Calculated properties

Ba₂La₂NaAgS₆ (Amm2) was studied in PET-OMat-S (machine-learned potential), where its mean atomic volume equals 27.3 Å³ per atom.

Within HISS, Cd₂Ge (Fm3̄m) is found to have a mean atomic volume of 23.1 Å³ per atom.

ordered FrCs₁.₅Na₀.₅H₃ (Cm) was studied in PBEsol, where its mean atomic volume equals 27.9 Å³ per atom.

Within rigid-ion Morse (force field), Mg2Zn3O5 (I4/mmm) (+1% biaxial strain in the (001) plane) is found to have a mean atomic volume of 9.4 Å³ per atom.

Within HSE06, RhCu₂Ga (P4/mmm) (uniaxially strained by +1% along [110]) is found to have a mean atomic volume of 12.9 Å³ per atom.

Within B3LYP, Cs₂Al₂As₂S (C2/m) (pressure: 4 GPa) is found to have a mean atomic volume of 27.8 Å³ per atom.

SrCdO₂ (R3̄m) was studied in r2SCAN, where its mean atomic volume equals 14.9 Å³ per atom.

Zr₆WPt (I4/mmm) was studied in r2SCAN, where its mean atomic volume equals 20.7 Å³ per atom.

MgTlBiCl₆ (P312) (under biaxial strain of +2.4% in the (112̄0) plane) was studied in HSE06, where its mean atomic volume equals 32.9 Å³ per atom.

Within GAM, Mg₃Ni₄Pd₂Sb₃ (Imm2) is found to have a mean atomic volume of 15.6 Å³ per atom.

Within MACE-MPA-0 (machine-learned potential), ScAuGe (P63mc) (-1% uniaxial strain along [11-20]) is found to have a mean atomic volume of 18.8 Å³ per atom. When unstrained ScAuGe (P63mc) is measured, the volume is 18.34 Å³/atom (diffraction).

Within r2SCAN, HfZr₅In₃N₃ (Cm) is found to have a mean atomic volume of 17.4 Å³ per atom.

FePd₂Cu (P4/mmm) was studied in MACE-MPA-0 (machine-learned potential), where its mean atomic volume equals 13.9 Å³ per atom.

hexagonal zirconium ruthenium phosphide was studied in PET-OMat-S (machine-learned potential), where its mean atomic volume equals 15.3 Å³ per atom.

Sr₂AuO₂I (R3̄m) was studied in PBEsol, where its mean atomic volume equals 24.1 Å³ per atom.

Within r2SCAN, GaAl₂BN₄ (R3m) is found to have a mean atomic volume of 9.6 Å³ per atom.